Computed values

| crystal | space group | system | theory | remark | result | lab value |
|---|---|---|---|---|---|---|
| goslarite (ZnSO4·7H2O) | - | - | LAK | - | shear modulus (isotropic average) 11.0 GPa; polycrystalline elastic modulus E 29.2 GPa; aggregate Poisson's ratio 0.330; elastic tensor component C11 41.5 GPa; elastic tensor component C12 25.0 GPa; elastic tensor component C13 24.3 GPa | - |
| CeMoO4Cl | Pc | - | revPBE+D3 | - | V/N 16 Å3/atom | volume = 15.71 Å³/atom (297 K, diffraction) |
| trinickel disulfide | R32 | - | optB88-vdW | - | V/N 14 Å3/atom | volume = 13.60 Å³/atom (diffraction) |
| CsGeB3O7 | Pna2_1 | - | B3LYP | - | calculated Eg (direct) 6.70 eV | band gap = 5.76 eV |
| rock-salt quicklime | - | - | r2SCANh | - | top Γ-point phonon frequency ν_max with the long-range dipole-dipole (LO-TO) correction 576 cm-1; LO(Γ) frequency 576 cm-1 | zone-centre LO phonon = 557 cm⁻¹ (NaCl type) |
| iridium sesquisulfide | Pbcn | - | rVV10 | - | cell length a 8.630 angstrom; lattice parameter b 6.127 angstrom; unit cell dimension c 6.265 angstrom | - |
| RbCuZrSe3 | Cmcm | - | BEEF-vdW | - | V/N 27 Å3/atom | - |
| Bi4O3(BO3)2 | P2_1/c | - | GGA-PBE | of the electrons alone, at long wavelengths | refr. index 2.33; birefringence 0.0531 | - |
| cubic Laves phase LuFe2 | - | - | LDA | - | Lu spin magnetic moment ms 0.15 μ_B; Fe spin magnetic moment ms 1.39 μ_B | ordered moment = 1.7 μB (C15 cubic Laves, for Fe, neutron diffraction) |
| NiSO4·H2O | C2/c | - | GGA-PBEsol | - | Ni spin magnetic moment ms 1.57 μ_B | - |
| tungsten telluride | Pmn2_1 | - | vdW-DF-cx | - | V/N 25 Å3/atom | - |
| K2AgVS4 | Fddd | on the r2SCAN+rVV10 structure | PBE0 | - | calculated Eg (direct) 3.13 eV | - |
| alpha-boron suboxide | - | - | GGA-PBEsol | - | incompressibility 233 GPa | bulk modulus = 180 GPa |
| Nb3Ir | Pm-3n | - | HSE06+D3 | - | V/N 16 Å3/atom | volume = 16.89 Å³/atom (diffraction) |
| MnP-type rhodium germanide | - | - | AM05 | - | cell length a 5.664 angstrom; lattice parameter b 3.223 angstrom; unit cell dimension c 6.447 angstrom | a = 5.7, b = 3.25, c = 6.48 Å (diffraction, on the paper's own axes) |
| tetragonal PTO | P4mm | - | HSE | - | calculated Eg (direct) 3.96 eV | - |
| stannite-type CZTSe | - | - | r2SCAN+D3 | - | V/N 23 Å3/atom | volume = 22.93 Å³/atom (diffraction) |
| δ′-LiAl3 | Pm-3m | - | LAK | - | incompressibility 77 GPa | - |
| lead chromate | P2_1/c | - | LAK | - | shear modulus (isotropic average) 18.1 GPa; polycrystalline elastic modulus E 48.6 GPa; aggregate Poisson's ratio 0.341; elastic tensor component C11 106 GPa; elastic tensor component C12 31.2 GPa; elastic tensor component C13 32.2 GPa | - |
| bismuth zinc oxyborate | Pba2 | - | vdW-DF2 | - | calculated Eg (direct) 2.59 eV | - |
| TiAu2 | I4/mmm | - | r²SCAN | - | V/N 17 Å3/atom | volume = 16.74 Å³/atom (diffraction) |
| AuIn2 | Fm-3m | - | rVV10 | - | formation enthalpy -0.2 eV per atom | formation enthalpy = -18 kcal/mol (298.15 K) |
| Mg3Al2Si3O12 garnet | - | - | r2SCANh | - | formation enthalpy -3.1 eV per atom | formation enthalpy = -6282.1 kJ/mol (pyrope, 298 K) |
| Magnéli phase V5O9 | - | - | HSE06+D3 | - | net spin moment 0.5 μ_B/atom | - |